DFT results

[r2SCAN] Br4 Cs1 In2 Na1 (P2/m, No. 10): volume = 37.7 Å^3/atom
[optPBE-vdW] CuAl4 (R-3m): volume = 15.6 Å^3/atom
[SOGGA] Pd7 Sb1 (Fm-3m, No. 225): volume = 15.0 Å^3/atom
[HSE06] Co3NiSi8 (Pm-3m), +3% biaxial strain in the (110) plane: volume = 12.8 Å^3/atom
[HSE06] Ge2 La1 Mn2 N1 (Cmmm, No. 65), -2% equibiaxial strain in (001): volume = 16.5 Å^3/atom
[HSE06] La1 Rh1 Sc1 (P4/nmm, No. 129): volume = 24.0 Å^3/atom
[r2SCAN] Cd4 Mg1 O5 (I-4, No. 82), uniaxially strained by -2.25% along [001]: volume = 15.2 Å^3/atom
[PBEsol] MnP-type PtGe (Pnma, No. 62), -0.75% equibiaxial strain in (100): volume = 16.1 Å^3/atom; vs measured: unstrained PtGe (Pnma): volume 16.08 Å³/atom (diffraction)
[PBEsol] Bi1 Cl6 Cs2 Li1 (Fm-3m, No. 225): volume = 28.8 Å^3/atom
[PET-MAD-S 1.6 (machine-learned potential)] Ge1 Hf2 O8 Sn1 (Cmmm, No. 65): volume = 11.6 Å^3/atom
[SevenNet-0 (machine-learned potential)] B2 TiRu (Pm-3m, No. 221): volume = 14.7 Å^3/atom; vs measured: volume 14.47 Å³/atom (diffraction)
[PBEsol] D022-Mn3Ga, uniaxially strained by -1% along [001]: volume = 11.9 Å^3/atom
[vdW-DF-cx] LaYO3 (C2/m): volume = 14.9 Å^3/atom
[PBEsol] Ni1 Ru1 Y2 (P4/mmm, No. 123): volume = 18.7 Å^3/atom
[r2SCAN] Ca1 Te1 (P63/mmc, No. 194), at 1.5 GPa, starting from the NiAs-type structure: volume = 31.7 Å^3/atom; vs measured: Ca1 Te1 (Fm-3m) at ambient pressure: volume 31.93 Å³/atom (diffraction)
[PBEsol+D3] Al2 As3 Ga1 (P3m1, No. 156), +0.8% equibiaxial strain in (11-20): volume = 23.0 Å^3/atom